{"formula": "GaCuSTe", "sg": "I2₁2₁2₁", "xc": "GGA-PBEsol", "calculated minimum direct band gap [eV]": 0.279}
{"formula": "PtBa₂", "sg": "R3̄m", "xc": "PET-OMAD-S (machine-learned potential)", "cell volume per atom [Å^3/atom]": 43.2}
{"formula": "3R-silver aluminate", "xc": "PBEsol+D3", "cell volume per atom [Å^3/atom]": 10.9, "experiment": "AgAlO2 (P63/mmc): volume = 11.09 Å³/atom (diffraction)"}
{"formula": "ordered MgTaI₀.₅Br₃.₅", "sg": "Cm", "xc": "r2SCAN+D3(BJ)", "theoretical density [g cm⁻³]": 5.745, "mean nearest-neighbor separation [angstrom]": 2.650, "lattice parameter a [angstrom]": 12.70, "cell parameter along the b axis [angstrom]": 7.195, "c [angstrom]": 9.182, "angle between the a and c axes of the conventional cell [deg]": 130.9}
{"formula": "Pt₂SnS₂Se₄", "sg": "C2/m", "xc": "r2SCAN+D3(BJ)", "remark": "without LO-TO splitting", "highest phonon wavenumber at q = 0 (without LO–TO splitting) [cm-1]": 302}
{"formula": "SrCa2Ga4", "sg": "Immm", "case": "+3.6% biaxial strain in the (001) plane", "xc": "PBEsol+D3", "average DOS within approximately ±0.2 eV of the Fermi level [states/eV per atom]": 0.595, "strain energy per atom [meV/atom]": 14.01, "average in-plane stress (tensile positive) [GPa]": 2.423}
{"formula": "KBC", "sg": "P6̄m2", "xc": "GGA-PBEsol", "incompressibility [GPa]": 126}
{"formula": "Cd₂Mg₂CsP₃", "sg": "P4mm", "xc": "r²SCAN", "minimum optical phonon frequency ω_min at the Γ point (imaginary modes negative) [cm-1]": 40.10, "direction-averaged lattice contribution to the thermal conductivity at 300 K [W/mK]": 1.554, "lattice thermal conductivity perpendicular to the c axis at 300 K [W/mK]": 2.051, "lattice contribution to the c-axis thermal conductivity at 300 K [W/mK]": 0.560, "average lattice thermal conductivity of the isotopically pure crystal at 300 K [W/mK]": 1.575}
{"formula": "Rh₂Ti", "sg": "Cmmm", "xc": "r²SCAN", "theoretical density [g cm⁻³]": 9.868, "mean nearest-neighbor separation [angstrom]": 2.638, "lattice parameter a [angstrom]": 3.848, "cell parameter along the b axis [angstrom]": 11.91, "c [angstrom]": 3.724, "average nearest-neighbor distance at the 12-coordinate Ti site [angstrom]": 2.745}
{"formula": "ordered Mg₀.₂Zn₀.₈S₀.₆Te₀.₄", "sg": "Imm2", "xc": "GGA-PBEsol", "incompressibility [GPa]": 61}
{"formula": "ordered In₀.₂₅Ga₀.₇₅P₀.₅As₀.₅", "sg": "R3m", "xc": "HSE", "cell volume per atom [Å^3/atom]": 23.0}
{"formula": "HfHgCl₆", "sg": "R3̄", "case": "[0001] axis strained by +4.5%, remaining dimensions unchanged", "xc": "GGA-PBEsol", "remark": "without LO-TO splitting", "highest phonon wavenumber at q = 0 (without LO–TO splitting) [cm-1]": 328}
{"formula": "ordered BaS₀.₂Se₀.₈", "sg": "Immm", "xc": "PBEsol+D3(BJ)", "remark": "doubtful", "effective mass of electrons [m_0]": 0.40}
{"formula": "Al7P2As3Sb2", "sg": "R3m", "xc": "GGA-PBEsol", "calculated minimum direct band gap [eV]": 0.595}
{"formula": "VAgGa2", "sg": "P4/mmm", "xc": "WC", "average DOS within approximately ±0.2 eV of the Fermi level [states/eV per atom]": 0.463}
{"formula": "Al₃Ga₃P₂Sb₄", "sg": "P3m1", "case": "uniaxial [112̄0] strain of -0.75%", "xc": "r²SCAN", "average Poisson strain [%]": 0.194}
{"formula": "ordered KLiS₀.₅Se₀.₅", "sg": "P4mm", "xc": "WC", "calculated Eg [eV]": 2.84}
{"formula": "NiCr₂", "sg": "Fmmm", "case": "lattice fixed to that of Nb₂Ni", "xc": "DFT-LDA", "average DOS within approximately ±0.2 eV of the Fermi level [states/eV per atom]": 1.780, "Fermi-surface average of vF [10⁵ m/s]": 1.858}
{"formula": "Na₂K₂OSe", "sg": "P4mm", "case": "-0.8% (100) biaxial strain", "xc": "GGA-PBEsol", "remark": "without LO-TO splitting", "highest phonon wavenumber at q = 0 (without LO–TO splitting) [cm-1]": 256}
{"formula": "iron monoboride", "sg": "P6̄m2", "case": "+2.25% (112̄0) biaxial strain, out-of-plane dimension fixed", "xc": "PET-OMAD-S (machine-learned potential)", "strain energy per atom [meV/atom]": 16.62, "average in-plane stress (tensile positive) [GPa]": 14.49}
{"formula": "CdGeIn₄O₈", "sg": "R3m", "xc": "DFT-LDA", "remark": "doubtful: the gap is so narrow that the bands may be inverted", "reciprocal of the direction-averaged inverse hole effective mass [m_0]": 1.485}
{"formula": "ordered In₁.₅Ga₁.₅N₂As", "sg": "P3m1", "xc": "SCAN", "remark": "doubtful: it includes the strain energy of another functional's geometry", "formation energy from the elements [eV atom⁻¹]": -0.08}
{"formula": "In₂Pb₃O₅Se", "sg": "P4/mmm", "xc": "r²SCAN", "reciprocal of the direction-averaged inverse hole effective mass [m_0]": 0.486}
{"formula": "In4AlN5", "sg": "R3m", "case": "-4.5% uniaxial strain along [1-100], other dimensions held", "xc": "GGA-PBEsol", "minimum optical phonon frequency ω_min at the Γ point (imaginary modes negative) [cm-1]": 49.51}
{"formula": "NiY", "sg": "Pm3̄m", "xc": "HSE", "average DOS within approximately ±0.2 eV of the Fermi level [states/eV per atom]": 0.553, "Fermi-surface average of vF [10⁵ m/s]": 7.533}
{"formula": "PdAuIn2", "sg": "P-3m1", "case": "-1.5% biaxial strain in the (0001) plane", "xc": "HSE", "cell volume per atom [Å^3/atom]": 21.1}
{"formula": "TiMo2Co", "sg": "Imm2", "xc": "HSE", "total magnetic moment per atom [μB per atom]": 0.39}
{"formula": "GaAl₂MoSc₂", "sg": "C2/m", "case": "shear strain of +1.8% between the [010] and [100] directions", "xc": "r²SCAN", "remark": "without LO-TO splitting", "highest phonon wavenumber at q = 0 (without LO–TO splitting) [cm-1]": 428}
{"formula": "ZrLaBa₂O₆", "sg": "C2/m", "case": "12 GPa", "xc": "GGA-PBEsol", "calculated Eg [eV]": 0.00}
{"formula": "Cu₃Ba", "sg": "R3̄m", "xc": "HSEsol", "average DOS within approximately ±0.2 eV of the Fermi level [states/eV per atom]": 0.333}
{"formula": "ordered Zn₀.₂₅Cd₀.₇₅S₀.₂₅Se₀.₅Te₀.₂₅", "sg": "Cm", "case": "uniaxial [010] strain of +3%", "xc": "HSE", "calculated Eg [eV]": 1.49}
{"formula": "beta-SrBr2", "sg": "Fm-3m", "xc": "DD-r2SCANH", "calculated Eg [eV]": 6.68}